Calculated properties

compound, symmetry, system, functional, remark, result, experiment
titanium orthosilicate (TiSiO4), "Cmmm, orthorhombic", -, GGA-PBEsol, -, lattice parameter a 6.239 Å; cell length b 6.294 Å; c 2.785 Å; mass density 4.249 g/cm3; avg. NN distance rNN 1.826 Å, -
ordered Ge1.5Si1.5N4, "Cc, monoclinic", pressure: 10 GPa, r²SCAN, -, lattice parameter a 7.871 Å; cell length b 13.60 Å; c 5.693 Å; mass density 4.513 g/cm3; avg. NN distance rNN 1.728 Å; minimum first-shell distance around Si 1.693 Å, -
CaCo3O12Pt4, "Im-3, cubic", -, PBE+U, -, lattice parameter a 7.625 Å, -
Zr3HfO8, P-4m2, -2% biaxial strain in the (001) plane, GGA-PBEsol, -, lattice parameter a 3.506 Å; c 10.43 Å; mass density 7.513 g/cm3; avg. NN distance rNN 2.052 Å; minimum first-shell distance around Zr 2.055 Å; distance from Zr to its farthest first-shell neighbor 2.056 Å, -
MoSSe, "P3m1, trigonal", "(0001) biaxial strain, ε = -0.75%", PBE+D3(BJ), -, lattice parameter a 3.187 Å; c 24.87 Å; mass density 6.285 g/cm3; avg. NN distance rNN 2.449 Å; minimum first-shell distance around S 2.398 Å; distance from S to its farthest first-shell neighbor 2.408 Å, "MoSSe (P3m1): a = 3.25 Å (film, 1 layer, 13 K, STM height profile)"
N4NbTa2V, "P3m1, trigonal", pressure: 1.5 GPa, r²SCAN, -, lattice parameter a 3.111 Å; c 11.75 Å; mass density 9.471 g/cm3; avg. NN distance rNN 1.933 Å; minimum first-shell distance around Nb 1.980 Å; distance from Nb to its farthest first-shell neighbor 2.114 Å, -
B27 titanium monosilicide, -, -, GGA-PBE, -, lattice parameter a 6.530 Å; cell length b 3.648 Å; c 5.007 Å; mass density 4.230 g/cm3; avg. NN distance rNN 2.487 Å, "a = 6.55, b = 3.64, c = 4.99 Å (published cell of synthetic TiSi, on the paper's own axes), density = 4.21 g/cm³ (X-ray)"
Au2PbPSb, Amm2, +4.5% biaxial strain in the (001) plane, GGA-PBE, -, lattice parameter a 12.64 Å; cell length b 3.779 Å; c 11.78 Å; mass density 8.906 g/cm3; avg. NN distance rNN 2.555 Å; minimum first-shell distance around Sb 2.585 Å, -
hexagonal lanthanum(III) bromide, -, "(0001) biaxial strain, ε = +2.4%", GGA-PBEsol, -, lattice parameter a 8.111 Å; c 4.351 Å; mass density 5.073 g/cm3; avg. NN distance rNN 3.046 Å; minimum first-shell distance around Br 3.046 Å; distance from Br to its farthest first-shell neighbor 3.213 Å, "unstrained LaBr3 (P63/m): a = 7.965, c = 4.512 Å; unstrained LaBr3 (hexagonal, P63/m): density = 5.1 g/cm³ (298 K)"
GeSb2Se4, I-4m2, -, GGA-PBEsol, -, lattice parameter a 5.649 Å; c 11.14 Å; mass density 5.903 g/cm3; avg. NN distance rNN 2.790 Å, -
GaInO3, "Cm, monoclinic", -, GGA-PBEsol, -, lattice parameter a 12.52 Å; cell length b 3.230 Å; c 6.026 Å; mass density 6.417 g/cm3; avg. NN distance rNN 1.944 Å; β (conventional cell) 98.96 degrees, -
TaWCN, R3m, -, GGA-PBEsol, -, lattice parameter a 3.118 Å; c 15.21 Å; mass density 15.20 g/cm3; avg. NN distance rNN 2.136 Å; minimum first-shell distance around C 2.079 Å; distance from C to its farthest first-shell neighbor 2.169 Å, -
neodymium monotelluride (NdTe), "Fm-3m, cubic", -, GGA-PBE, -, lattice parameter a 6.444 Å; mass density 6.746 g/cm3; avg. NN distance rNN 3.222 Å, "a = 6.282 Å (NaCl type), density = 7.4 g/cm³ (cubic, theoretical density)"
CrNbSn, "Ima2, orthorhombic", -, GGA-PBE, -, lattice parameter a 7.851 Å; cell length b 11.92 Å; c 6.896 Å, -
Sb2Te3, R-3m, at 1.5 GPa, PBE+D3(BJ), -, lattice parameter a 4.224 Å; c 29.35 Å; mass density 6.878 g/cm3; avg. NN distance rNN 3.010 Å; minimum first-shell distance around Te 2.983 Å; distance from Te to its farthest first-shell neighbor 3.118 Å, "Sb2Te3 (R-3m) at ambient pressure: density = 6.44 g/cm³ (298 K); Sb2Te3 (tellurantimony, R-3m) at ambient pressure: a = 4.258, c = 30.516 Å"
NiO6Sr2Te, "I4/m, tetragonal", -, r²SCAN, not the ground state, lattice parameter a 5.550 Å; c 8.031 Å; mass density 6.143 g/cm3; avg. NN distance rNN 2.071 Å; minimum first-shell distance around Sr 2.591 Å; distance from Sr to its farthest first-shell neighbor 2.776 Å, "NiO6Sr2Te (monoclinic distorted perovskite, C2/m): density = 6.15 g/cm³ (X-ray density, X-ray diffraction)"
ordered Sn0.5Ge1.5SiN4, "Pm, monoclinic", "(010) biaxial strain, ε = -0.5%", GGA-PBE, -, lattice parameter a 7.997 Å; cell length b 3.103 Å; c 8.098 Å; mass density 4.791 g/cm3; avg. NN distance rNN 1.807 Å; minimum first-shell distance around Ge 1.842 Å, -
rutile hafnium dioxide, "P42/mnm, tetragonal", -, GGA-PBEsol, -, lattice parameter a 4.811 Å; c 3.198 Å; mass density 9.444 g/cm3; avg. NN distance rNN 2.076 Å, HfO2 (phase not stated): density = 10.108 g/cm³ (X-ray diffraction)
ordered PbZr0.5Ti0.5O3, "P4/mmm, tetragonal", -, GGA-PBEsol, -, lattice parameter a 4.052 Å; c 8.020 Å; mass density 8.190 g/cm3; avg. NN distance rNN 2.139 Å, -
ordered InSb0.5As0.5, "P-4m2, tetragonal", pressure: 4 GPa, GGA-PBE, -, lattice parameter a 4.423 Å; c 6.238 Å; mass density 5.802 g/cm3; avg. NN distance rNN 2.676 Å; minimum first-shell distance around Sb 2.769 Å; distance from Sb to its farthest first-shell neighbor 2.769 Å, -
Ca3CdLa3Pb, "R-3m, rhombohedral", -, GGA-PBEsol, -, lattice parameter a 6.953 Å; c 17.92 Å; mass density 5.687 g/cm3; avg. NN distance rNN 3.476 Å, -
ordered Hf0.5Zr0.5Sn2S6, -, "two-dimensional (2D) nanosheet, uniaxial Δa/a0 = +1%, with a the shortest lattice vector", GGA-PBE, -, lattice parameter a 7.434 Å; cell length b 9.794 Å; avg. NN distance rNN 2.583 Å; distance between the outermost atomic planes 2.961 Å; minimum first-shell distance around Hf 2.567 Å; distance from Hf to its farthest first-shell neighbor 2.597 Å, -
Mo3ReS5Se3, "Pm, monoclinic", "(001) biaxial strain, ε = +1.5%", PBE+D3(BJ), -, lattice parameter a 5.575 Å; cell length b 3.211 Å; c 12.25 Å; mass density 6.598 g/cm3; avg. NN distance rNN 2.436 Å; minimum first-shell distance around Se 2.519 Å, -
VTaSe4, P-6m2, -0.8% biaxial strain in the (0001) plane, PBE+D3(BJ), -, lattice parameter a 3.348 Å; c 12.13 Å; mass density 7.726 g/cm3; avg. NN distance rNN 2.534 Å; minimum first-shell distance around Se 2.490 Å; distance from Se to its farthest first-shell neighbor 2.578 Å, -